With PET-OMat-S (machine-learned potential), we obtain for neutral antisite titanium on the hafnium sublattice in HfTiN in No. 31 (24-atom cell, μ_i = μ_i(pure element)) a formation enthalpy of -0.05 eV.

With r²SCAN, we obtain for the (001) ZrTiO4 surface in No. 12 (14.5 Å thick) (remark: doubtful: it includes the strain energy of another functional's geometry) a γ_surf of 0.95 J m-2.

Calculations on the (110) CoNi2Al3 surface in No. 123 (4.0 Å thick) with GGA-PBEsol yield a work function φ of 4.78 eV.

Calculations on NaLiH2 in P4/mmm with GGA-PBE yield a V/N of 11.4 Å³ per atom.

Calculations on a freestanding sheet of Ge2SSe in No. 11 (layer count 3) with PW91 yield an electron affinity χ of 3.62 eV.

With GGA-PBE, we obtain for F substituting for O (site 2 of 4) in Li4SiO4 in P-1 (1 in 16) an a-axis length of 5.081 Å, a lattice constant b of 5.092 Å, a lattice parameter c of 7.688 Å, a mean nearest-neighbor distance d_NN of the dopant site of 1.786 Å and a per-atom volume change ΔV/V_0 of 2.848 %.

Calculations on the (001) LuTaO4 surface in No. 13 (7.9 Å thick) with GGA-PBE yield an electron affinity χ of 3.15 eV.

With GGA-PBE, we obtain for the (110) Cu surface in No. 225 (7.6 Å thick) a work function φ of 4.45 eV. Experimentally, it has a work function of 4.48 eV (fcc, single crystal, (110) face, photoemission).

Calculations on zinc incorporated on the aluminum sublattice (next to 1 As and 3 P) in Al2PAs in No. 8 (in-plane biaxial strain of -3.6%, (11-20) orientation (pseudocubic {110}), 1-in-18 substitution) with GGA-PBE yield a calculated largest eigenvalue gap in the neighborhood of the Fermi level of 0.756 eV and a calculated energy gap between occupied and unoccupied states of 0.000 eV.

With GGA-PBE, we obtain for a thin (110)-oriented layer of NiAl (~8 Å thick, outermost Al replaced by Fe) a magnetic moment per atom of 0.91 Bohr magnetons per atom.

Calculations on the (110) ZrTiN2 surface in No. 123 (6.7 Å thick) with GGA-PBEsol yield a DOS near E_F (about ±0.2 eV) of 0.436 states/eV per atom.

Calculations on a neutral P interstitial in Al2BP3 in I-4m2 (30-atom cell) with PBE+D3(BJ) yield a net μ_spin per cell of 0.989 Bohr magnetons and a maximum site-projected spin moment of 0.087 Bohr magnetons.

Calculations on a neutral N vacancy (site 3 of 8) in SiGe5N8 in Pm (28-atom cell) with GGA-PBEsol (remark: doubtful) yield a net μ_spin per cell of 0.166 Bohr magnetons and a maximum site-projected spin moment of 0.019 Bohr magnetons.

Calculations on NiAl3 in No. 166 with GGA-PBEsol yield a V/N of 14.2 Å³ per atom.

Calculations on SnSi3 in No. 160 with DFT-LDA (remark: doubtful: the gap is so narrow that the bands may be crossed or inverted) yield a calculated electronic band gap of 0.10 eV.

Calculations on the (001) MgGeO3 surface in No. 12 (18.7 Å thick) with GGA-PBEsol yield an ionization potential of 6.38 eV.

With WC, we obtain for SnGeSi4O12 in C2 (remark: doubtful: it includes the strain energy of another functional's geometry) a formation energy from the elements of -2.24 eV/atom.

With vdW-DF-C09, we obtain for IrSeTe in R3 a DOS near E_F (about ±0.4 eV) of 0.653 states/eV per atom.

With GGA-PBEsol, we obtain for zinc-blende InP in F-43m (remark: doubtful: it includes the strain energy of another functional's geometry) a formation energy from the elements of -0.21 eV/atom. Measurements on InP (F-43m) find a formation enthalpy of -88.7 kJ/mol, or -0.46 eV/atom (298 K).

With PBE+D3(BJ), we obtain for Hf2Sn2Se3S5 in Cm a V/N of 23.4 Å³ per atom.

With PBE+rVV10L, we obtain for the (110) L21 Ni2MgSn surface (10.8 Å thick) a work function φ of 4.24 eV.

Calculations on neutral antisite magnesium on the chlorine sublattice (site 1 of 2) in Mg3ICl5 in No. 157 (27-atom cell, μ_i = μ_i(pure element)) with DFT-LDA (remark: doubtful: it includes the strain energy of another functional's geometry) yield a formation enthalpy of 5.37 eV.

With SevenNet-l3i5 (machine-learned potential), we obtain for Hg substituting for Ag in AgTa2Sb3 in P-4m2 (1 in 4) a substitution energy E_sub of 0.23 eV.

With GGA-PBE, we obtain for Bi substituting for Te in Zn2SeTe in P-4m2 (1 in 8) an a-axis length of 4.209 Å, a lattice parameter c of 5.973 Å, an average nearest-neighbor distance at the 4-coordinate dopant site of 2.663 Å and a per-atom volume change ΔV/V_0 of 0.551 %.

With rev-vdW-DF2, we obtain for a sheet of WS2 in P63/mmc (4 layers) an electron affinity χ of 4.29 eV. As measured, WS2 (R3m) has an electron affinity of 3.62 eV (film, 1 layer, inverse photoemission with UPS).

With GGA-PBE, we obtain for the neutral tungsten vacancy (site 1 of 2) in TaW3Si8 in No. 69 (24-atom cell, μ_i = μ_i(pure element)) a formation enthalpy of 4.16 eV.

Calculations on the (010) surface of CdSb in Pbca (8.3 Å film) with GGA-PBEsol yield an electron affinity χ of 3.91 eV.

Calculations on a freestanding sheet of GaS in No. 186 (layer count 3) with PBE+D3(BJ) yield a mean NN distance of 2.342 Å and a mean layer spacing of 7.692 Å.

Calculations on LiSbSeS in No. 9 with PET-OMat-S (machine-learned potential) (remark: doubtful: the cell and its end members may not have kept one structure) yield a LiSbS2–LiSbSe2 mixing energy (C2/c endmembers as reference) of -1.380 meV/atom.

With GGA-PBEsol, we obtain for the (10-10) CdMnTe2 surface in No. 164 (7.3 Å thick) (remark: not the ground state) a magnetic moment per atom of 1.21 Bohr magnetons per atom.

Calculations on 1T-TaS2 in P-3m1 with PBE+D3(BJ) yield a formation energy from the elements of -1.15 eV/atom. As measured, TaS2 (phase not stated) has a formation enthalpy of -84.6 kcal/mol (298 K).

Calculations on Zr4InGa in No. 187 with GGA-PBEsol (remark: doubtful: it includes the strain energy of another functional's geometry) yield a formation energy from the elements of -0.37 eV/atom.